We ran GGA-PBEsol on Mg2Hg3Se3Te2 (R3m) (+1.5% biaxial strain in the (0001) plane) (remark: without LO-TO splitting) and found that its highest zone-center phonon is 295 cm-1.
When In3AlN3Sb (Cm) is calculated with PET-MAD-S 1.6 (machine-learned potential) (remark: without LO-TO splitting), the highest zone-center phonon is 613 cm-1.
We ran GGA-PBEsol on Nb9Fe2Ru (C2/m) (+2% biaxial strain in the (001) plane) (remark: without LO-TO splitting) and found that its highest zone-center phonon is 266 cm-1.
We ran PET-MAD-S 1.6 (machine-learned potential) on TiNb2Mo3 (Amm2) (remark: without LO-TO splitting) and found that its highest zone-center phonon is 248 cm-1.
When LaScO3 (Imma) is calculated with r²SCAN (remark: without LO-TO splitting), the highest zone-center phonon is 694 cm-1.
We ran rVV10 on Hf2PtS4Se2 (P3m1) (remark: without LO-TO splitting) and found that its highest zone-center phonon is 310 cm-1.
When Re3Si4 (I4/mmm) is calculated with GGA-PBEsol (remark: without LO-TO splitting), the highest zone-center phonon is 432 cm-1.
When SrEuCu2As2 (P-3m1) is calculated with r²SCAN (remark: without LO-TO splitting), the highest zone-center phonon is 209 cm-1.
When La2AgZn3 (Cm) is calculated with SevenNet-l3i5 (machine-learned potential) (remark: without LO-TO splitting), the highest zone-center phonon is 145 cm-1.
We ran SevenNet-0 (machine-learned potential) on Sc2Rh4Cu2B (I4/mmm) (remark: without LO-TO splitting) and found that its highest zone-center phonon is 509 cm-1.
When Ca4BiTe2Br (I4/mmm) is calculated with PET-OMat-S (machine-learned potential) (remark: without LO-TO splitting), the highest zone-center phonon is 172 cm-1.
When TiPtAl (P63/mmc) (+2.4% uniaxial strain along [11-20]) is calculated with PET-MAD-S 1.6 (machine-learned potential) (remark: without LO-TO splitting), the highest zone-center phonon is 333 cm-1.
When WPd2Ag (P4/mmm) is calculated with EAM (force field) (remark: without LO-TO splitting), the highest zone-center phonon is 187 cm-1.
We ran PET-OMAD-S (machine-learned potential) on rhombohedral BaTiO3 (at 8 GPa) (remark: without LO-TO splitting) and found that its highest zone-center phonon is 491 cm-1. When BaTiO3 (R3m) at ambient pressure is measured, the highest zone-centre phonon is 522 cm⁻¹ (single crystal, Raman scattering).
When C (R-3m) (+3.6% shear strain between [1-100] and [0001]) is calculated with rVV10 (remark: doubtful: the k-mesh, or the interpolation on it, may be too coarse; without LO-TO splitting), the highest zone-center phonon is 1564 cm-1. As measured, unstrained C (diamond, Fd-3m) has a highest zone-centre phonon of 1332 cm⁻¹ (single crystal, T2g, Raman).
When NaCdIrH6 (F-43m) (at 7.5 GPa) is calculated with GGA-PBEsol (remark: without LO-TO splitting), the highest zone-center phonon is 2123 cm-1.
When LuTlSe2 (R-3m) is calculated with PET-OMAD-S (machine-learned potential) (remark: without LO-TO splitting), the highest zone-center phonon is 150 cm-1.
When CdZn2Se3 (P3m1) (at 4.5 GPa) is calculated with DFT-LDA (remark: without LO-TO splitting), the highest zone-center phonon is 258 cm-1.
We ran MACE-MPA-0 (machine-learned potential) on Ta3Al5 (Fmm2) (remark: without LO-TO splitting) and found that its highest zone-center phonon is 284 cm-1.
We ran HSE on NaBeSb (P4/nmm) (remark: without LO-TO splitting) and found that its highest zone-center phonon is 480 cm-1.
We ran SevenNet-l3i5 (machine-learned potential) on Rh2AuZn3 (Cmmm) (remark: without LO-TO splitting) and found that its highest zone-center phonon is 195 cm-1.
When chalcopyrite CuGaS2 (I-42d) (-1.5% biaxial strain in the (001) plane) is calculated with r²SCAN (remark: without LO-TO splitting), the highest zone-center phonon is 368 cm-1. As measured, unstrained CuGaS2 (chalcopyrite, I-42d) has a highest zone-centre phonon of 372 cm⁻¹ (Raman spectroscopy).
We ran DFT-LDA on LaCu2Ga3 (P6/mmm) (remark: without LO-TO splitting) and found that its highest zone-center phonon is 252 cm-1.
We ran PET-MAD-S 1.6 (machine-learned potential) on AlB3P4 (R3m) (remark: without LO-TO splitting) and found that its highest zone-center phonon is 775 cm-1.
We ran r2SCAN+D3(BJ) on Hf3S4Te2 (C2/m) (-1% biaxial strain in the (100) plane) (remark: without LO-TO splitting) and found that its highest zone-center phonon is 327 cm-1.
When TaAl3 (Pm-3m) is calculated with HSE12 (remark: without LO-TO splitting), the highest zone-center phonon is 343 cm-1.
When HfSi2 (Cmcm) (on the lattice of NbSi2) is calculated with HSE (remark: without LO-TO splitting), the highest zone-center phonon is 505 cm-1.
When MgGa2SiP4 (I-42m) (on the lattice of MgGa2SiAs4) is calculated with GGA-PBEsol (remark: without LO-TO splitting), the highest zone-center phonon is 401 cm-1.
We ran HSE on Ge3N2O3 (Cmcm) (remark: without LO-TO splitting) and found that its highest zone-center phonon is 916 cm-1.
We ran PBEsol+D3(BJ)-ATM on VPt (P4/mmm) (-1% uniaxial strain along [001]) (remark: without LO-TO splitting) and found that its highest zone-center phonon is 251 cm-1.
We ran r²SCAN on WNbC2 (Pmm2) (on the lattice of WMoC2) (remark: without LO-TO splitting) and found that its highest zone-center phonon is 696 cm-1.
When Ag2ZnSnTe4 (I-4) is calculated with PET-OMat-S (machine-learned potential) (remark: without LO-TO splitting), the highest zone-center phonon is 168 cm-1.